Calculated properties

crystal & symmetry & case & functional & result & lab value \\
\hline
ZrC & P63mc & - & r2SCAN & density 5.591 g/cm^3; average nearest-neighbor distance ⟨dNN⟩ 2.222 Å; a 3.847 Å; length of lattice vector c 9.568 Å; ⟨dNN⟩ (Zr site, 4-fold coordination) 2.232 Å & ZrC (cubic, Fm-3m): density = 6.73 g/cm³ (293 K) \\
MgSiSb2 & P3m1 & - & r2SCAN & density 3.987 g/cm^3; average nearest-neighbor distance ⟨dNN⟩ 2.614 Å; a 4.384 Å; length of lattice vector c 7.404 Å; ⟨dNN⟩ (Sb site, 4-fold coordination) 2.717 Å & - \\
EuZnS2 & R-3m & - & PBE & density 5.584 g/cm^3; average nearest-neighbor distance ⟨dNN⟩ 2.700 Å; a 3.926 Å; length of lattice vector c 18.81 Å; ⟨dNN⟩ (S site, 6-fold coordination) 2.762 Å & - \\
Ga2NP & P3m1 & - & r2SCAN & density 4.907 g/cm^3; average nearest-neighbor distance ⟨dNN⟩ 2.067 Å; a 3.514 Å; length of lattice vector c 5.837 Å; mean radius of the first coordination shell around the gallium site 2.123 Å & - \\
HfV3O8 & Immm & - & PBE & density 5.961 g/cm^3; average nearest-neighbor distance ⟨dNN⟩ 1.945 Å; a 5.927 Å; lattice constant b 6.526 Å; length of lattice vector c 6.615 Å; ⟨dNN⟩ (V site, 6-fold coordination) 1.946 Å & - \\
InGaSe3 & P63/mmc & - & PBE & density 5.407 g/cm^3; average nearest-neighbor distance ⟨dNN⟩ 2.629 Å; a 4.253 Å; length of lattice vector c 16.53 Å; mean radius of the first coordination shell around the selenium site 2.711 Å & - \\
Na3NbO8 & I-42m & - & PBEsol & density 3.257 g/cm^3; average nearest-neighbor distance ⟨dNN⟩ 1.753 Å; a 6.174 Å; mean radius of the first coordination shell around the sodium site 2.695 Å & - \\
ScGa2AlO6 & R3 & - & PBE & density 4.983 g/cm^3; average nearest-neighbor distance ⟨dNN⟩ 1.945 Å; a 5.076 Å; length of lattice vector c 13.77 Å; ⟨dNN⟩ (Ga site, 6-fold coordination) 2.049 Å & - \\
ilmenite-type CdSnO3 & - & - & PBE & density 6.850 g/cm^3; average nearest-neighbor distance ⟨dNN⟩ 2.115 Å; a 5.546 Å; length of lattice vector c 15.24 Å; ⟨dNN⟩ (Cd site, 6-fold coordination) 2.380 Å & a = 5.453, c = 14.96 Å (ilmenite, 298 K); CdSnO3 (perovskite type, Pnma): density = 7.615 g/cm³ (X-ray cell volume) \\
Lu3AlO6 & Pm & - & PBEsol & density 8.376 g/cm^3; average nearest-neighbor distance ⟨dNN⟩ 2.039 Å; a 6.060 Å; lattice constant b 3.414 Å; length of lattice vector c 6.603 Å; cell angle beta (conventional cell) 109.9 deg & - \\
CrMoO6 & P4/n & - & PBEsol & density 3.893 g/cm^3; average nearest-neighbor distance ⟨dNN⟩ 1.707 Å; a 4.878 Å; length of lattice vector c 8.746 Å; ⟨dNN⟩ (Cr site, 5-fold coordination) 1.741 Å & - \\
GaAlSe3 & Pmn21 & - & PBEsol & density 4.272 g/cm^3; average nearest-neighbor distance ⟨dNN⟩ 2.372 Å; a 3.849 Å; lattice constant b 5.692 Å; length of lattice vector c 11.84 Å; mean radius of the first coordination shell around the selenium site 2.421 Å & - \\
Hf2Mo2CN & Cmmm & - & PBEsol & density 11.57 g/cm^3; average nearest-neighbor distance ⟨dNN⟩ 2.126 Å; a 6.967 Å; lattice constant b 7.613 Å; length of lattice vector c 3.111 Å; ⟨dNN⟩ (Hf site, 3-fold coordination) 2.218 Å & - \\
CaF2 & Pmc21 & - & PBEsol & density 3.098 g/cm^3; average nearest-neighbor distance ⟨dNN⟩ 2.250 Å; a 3.470 Å; lattice constant b 4.105 Å; length of lattice vector c 5.876 Å; minimum distance from Ca to any other atom 2.188 Å & CaF2 (CaF2 type, Fm-3m): density = 3.18 g/cm³ \\
Zr3Mg & Pm-3n & - & PBEsol & density 5.644 g/cm^3; average nearest-neighbor distance ⟨dNN⟩ 2.881 Å; a 5.597 Å; ⟨dNN⟩ (Mg site, 12-fold coordination) 3.129 Å & - \\
CuInO2 & R3m & - & PBEsol & density 6.491 g/cm^3; average nearest-neighbor distance ⟨dNN⟩ 2.049 Å; a 3.426 Å; length of lattice vector c 15.88 Å; ⟨dNN⟩ (In site, 4-fold coordination) 2.111 Å & - \\
Ta2TiC3 & P-3m1 & - & PBE & density 11.31 g/cm^3; average nearest-neighbor distance ⟨dNN⟩ 2.212 Å; a 3.141 Å; length of lattice vector c 7.660 Å; ⟨dNN⟩ (Ti site, 6-fold coordination) 2.202 Å & - \\
ordered Na2S0.5Se0.5 & Amm2 & - & PBE & density 2.534 g/cm^3; average nearest-neighbor distance ⟨dNN⟩ 2.888 Å; a 6.750 Å; lattice constant b 4.804 Å; length of lattice vector c 8.204 Å; mean radius of the first coordination shell around the sodium site 3.009 Å & - \\
Sc2InN3 & C2/m & C2/m order with 44% unlike pairs & r2SCAN & density 5.750 g/cm^3; average nearest-neighbor distance ⟨dNN⟩ 2.251 Å; a 16.71 Å; lattice constant b 3.238 Å; length of lattice vector c 5.571 Å; cell angle beta (conventional cell) 108.9 deg & - \\
C15 ZrV2 & Fd-3m & - & PBE & density 6.439 g/cm^3; average nearest-neighbor distance ⟨dNN⟩ 2.751 Å; a 7.358 Å; ⟨dNN⟩ (V site, 6-fold coordination) 2.602 Å & density = 6.4 g/cm³, a = 7.439 Å (C15) \\
BaAlGeH & P3m1 & - & PBEsol & density 4.784 g/cm^3; average nearest-neighbor distance ⟨dNN⟩ 2.148 Å; a 4.328 Å; length of lattice vector c 5.093 Å; ⟨dNN⟩ (Ba site, 3-fold coordination) 2.571 Å & a = 4.345, c = 5.216 Å (300 K, diffraction) \\
Hg2PCl & R3m & - & PBE+D3(BJ) & density 6.823 g/cm^3; average nearest-neighbor distance ⟨dNN⟩ 2.554 Å; a 4.315 Å; length of lattice vector c 21.17 Å; ⟨dNN⟩ (Cl site, 4-fold coordination) 2.888 Å & - \\
In2ScAlO6 & P4/mmm & - & PBE & density 5.555 g/cm^3; average nearest-neighbor distance ⟨dNN⟩ 2.052 Å; a 3.925 Å; length of lattice vector c 7.716 Å; ⟨dNN⟩ (In site, 12-fold coordination) 2.760 Å & - \\
YScSi2O7 & C2/m & C2 order with 67% unlike pairs & r2SCAN & density 3.746 g/cm^3; average nearest-neighbor distance ⟨dNN⟩ 1.724 Å; a 10.37 Å; lattice constant b 8.662 Å; length of lattice vector c 6.724 Å; cell angle beta (conventional cell) 117.6 deg & - \\
HgGa2S4 & Ama2 & - & r2SCAN & density 4.836 g/cm^3; average nearest-neighbor distance ⟨dNN⟩ 2.308 Å; a 7.767 Å; lattice constant b 7.804 Å; length of lattice vector c 10.61 Å & HgGa2S4 (defect chalcopyrite, I-4): density = 5 g/cm³ \\
ZnLu2O4 & I4/mmm & - & PBEsol & density 9.584 g/cm^3; average nearest-neighbor distance ⟨dNN⟩ 1.996 Å; a 3.780 Å; length of lattice vector c 11.62 Å; ⟨dNN⟩ (Zn site, 6-fold coordination) 1.982 Å & - \\
Li4Au2SnPb & R3m & - & PBE & density 8.530 g/cm^3; average nearest-neighbor distance ⟨dNN⟩ 2.814 Å; a 4.678 Å; length of lattice vector c 23.04 Å; ⟨dNN⟩ (Sn site, 8-fold coordination) 2.844 Å & - \\
Hf2GeTiO8 & Pmm2 & - & PBEsol & density 8.059 g/cm^3; average nearest-neighbor distance ⟨dNN⟩ 1.957 Å; a 3.391 Å; lattice constant b 3.507 Å; length of lattice vector c 10.49 Å; ⟨dNN⟩ (Ge site, 4-fold coordination) 1.927 Å & - \\
KBeN & Cmce & - & PBEsol & density 2.558 g/cm^3; average nearest-neighbor distance ⟨dNN⟩ 2.043 Å; a 9.737 Å; lattice constant b 5.753 Å; length of lattice vector c 5.759 Å; ⟨dNN⟩ (K site, 11-fold coordination) 2.914 Å & - \\
ScGaAl2As4 & P4/mmm & - & r2SCAN & density 5.088 g/cm^3; average nearest-neighbor distance ⟨dNN⟩ 2.637 Å; a 3.775 Å; length of lattice vector c 10.72 Å; ⟨dNN⟩ (As site, 6-fold coordination) 2.673 Å & - \\
A15 Nb3Ir & - & -2.4% biaxial strain in the (001) plane & r2SCAN & density 11.87 g/cm^3; average nearest-neighbor distance ⟨dNN⟩ 2.609 Å; d_min(Ir–first shell) 2.809 Å; largest Ir–ligand distance in the first coordination shell 2.896 Å; relative change in the (001) interplanar spacing 1.458 % & unstrained Nb3Ir (Pm-3n): density = 11.52 g/cm³ \\
Sr2Ti2Ir4Ga & C2/m & - & PBE & density 9.482 g/cm^3; average nearest-neighbor distance ⟨dNN⟩ 2.634 Å; a 11.85 Å; lattice constant b 4.120 Å; length of lattice vector c 9.892 Å; cell angle beta (conventional cell) 126.4 deg & - \\